Simulation summary

Crystal; Space group; Case; Theory; Result; experiment
Na2HgO2; #139; under an applied pressure of 2.5 GPa; PET-OMAD-S (machine-learned potential); volume 14.7 Å³ per atom; Na2HgO2 (I4/mmm) at ambient pressure: volume 15.49 Å³/atom (diffraction)
zinc-blende SiGe; -; -1% biaxial strain parallel to (001); DFT (PBE); hole mass (harmonic mean over directions) 0.153 m_e; -